Calculated properties

LaTiO3 (P-3m1) | DFT (PBE) | V/N 13 Å3/atom; vs observed: LaTiO3 (Pm-3m): volume = 12.05 Å³/atom (diffraction)
CuCd (Pm-3m), +1.5% biaxial strain in the (001) plane | r2SCAN meta-GGA | minimum optical phonon frequency ω_min at the Γ point (imaginary modes negative) 156.6 cm⁻¹
ordered LiCl0.75Br0.25 (Cmmm), -1% uniaxial strain along [100] | vdW-DF2 | minimum optical phonon frequency ω_min at the Γ point (imaginary modes negative) 84.00 cm⁻¹
Cd3SeTe2 (C222), -3% biaxial strain in the (100) plane | r2SCAN meta-GGA | maximum first-shell Se–neighbour separation r_max 2.693 Å | strain component in the direction normal to (100) 3.514 %
SbTaO4 (I-4m2) | r2SCAN meta-GGA (remark: doubtful) | electron effective mass m* 0.56 m_e
Mn2Co3Ni3 (P-4m2) | DFT (PBE) | ΔEf 0.0 eV per atom
Fe3Ni3AlSb (Amm2), -1.5% biaxial strain in the (001) plane | DFT (PBEsol) | maximum first-shell Al–neighbour separation r_max 2.642 Å | strain component in the direction normal to (001) 1.324 %
akimotoite (MgSiO3) (R-3), -2% uniaxial strain along [0001] | PET-OMat-S (machine-learned potential) | V/N 9 Å3/atom; vs observed: unstrained MgSiO3 (R-3): volume = 8.75 Å³/atom (diffraction)
LiMo3Se6 (P-3m1) | PET-OMat-S (machine-learned potential) (remark: doubtful: it includes the strain energy of another functional's geometry) | ΔEf -0.5 eV per atom
Ni (Fm-3m) | DFT-LDA | V/N 10 Å3/atom; vs observed: volume = 10.94 Å³/atom (diffraction)
HfTi2Ni2Si3 (Pm) | DFT (PBEsol) | unit-cell parameter a 4.610 Å | b-axis length 3.676 Å | c-axis length 6.710 Å | crystallographic density Dx 6.984 g/cm^3 | nearest-neighbor distance averaged over all atoms 2.371 Å | ∠(a, c) of the conventional cell 95.74 °
Fe2Co3Au3 (P-4m2), on the lattice of Fe2Co3Cu3 | DFT (PBE) | magnetic moment 1.2 μB/atom